DFT results

compound, space group, case, measured, method, result
MnFeTaO6, P-421m, transition: Néel, -, "r²SCAN fit to orders, Monte Carlo", Néel temperature T_N from a fit to the energies of magnetic orderings 298 K
B1 SiC, -, -, "SiC (moissanite (hexagonal), P63mc): density = 3.2 g/cm³; SiC (phase not stated): cohesive energy = 1183 kJ/mol", GGA-PBE, theoretical density 3.99 g/cm^3; energy above the convex hull of competing phases 738 meV/atom; cohesive energy E_c 5.68 eV atom⁻¹; N(E_F) 0.18 per eV per atom
K2PdCl4, P4/mmm, -, density = 2.67 g/cm³ (298 K), r²SCAN, theoretical density 2.65 g/cm^3; energy above the convex hull of competing phases -56 meV/atom; cohesive energy E_c 3.19 eV atom⁻¹
TiCl2F, P42/mmc, -, -, a test of r²SCAN+U+rVV10's magnetic order (no splitting calculated), average altermagnetic spin splitting (HSE06) 0.000 eV
Ni5Al3Si2, P4/mmm, -, -, GGA-PBE, theoretical density 6.09 g/cm^3; energy above the convex hull of competing phases 42 meV/atom; cohesive energy E_c 4.87 eV atom⁻¹; N(E_F) 0.32 per eV per atom
cubic As4O6, -, -, As4O6 (P21/c): highest zone-centre phonon = 814 cm⁻¹ (Raman), "r²SCAN+rVV10, harmonic", "lowest zone-centre optical mode frequency calculated with r2SCAN (negative if imaginary) 83 cm^-1; r2SCAN maximum zone-center phonon frequency without the nonanalytic correction 784 cm^-1; softest cell-doubling zone-boundary phonon in r2SCAN (imaginary frequencies given as negative) 32 cm^-1; largest imaginary phonon frequency (r2SCAN, given as negative, 0 if none) 0 cm^-1; maximum phonon frequency (r2SCAN) 844 cm^-1; mode-averaged phonon frequency ω_avg from the r2SCAN meta-GGA 359 cm^-1"
Cs2MnBr4, Pnma, -, volume = 38.27 Å³/atom (diffraction), r²SCAN+U+rVV10, volume 38.1 Å^3/atom
WMn2Co4Ge, I41/amd, -, -, r²SCAN, theoretical bandgap energy 0.00 eV
rhombohedral AgTaO3, R3c, -, AgTaO3 (perovskite type): density = 9.244 g/cm³ (X-ray cell volume), GGA-PBE, theoretical density 8.97 g/cm^3; energy above the convex hull of competing phases 34 meV/atom; cohesive energy E_c 5.99 eV atom⁻¹
MnCr2SbO8, Imm2, -, -, r²SCAN+U, site magnetic moment (max.) 2.67 Bohr magnetons; volume magnetization μ_0M 0.00 T; energy gain of the FM state over the most stable alternative spin configuration -8 meV per magnetic atom
ordered GdBr0.5Cl1.5, P-3m1, -, -, r²SCAN+rVV10, volume 26.8 Å^3/atom
KSr2ScSe4, Cmmm, gap: HSE06, -, the Bethe-Salpeter equation (on r²SCAN's bands), "BSE binding energy of the lowest singlet exciton 0.281 eV; splitting between the lowest singlet and the lowest bright exciton 0.000 meV; total oscillator strength of the lowest bright exciton 0.16 per nm³; f_osc (first bright exciton, optimal polarization) 0.5 per nm³"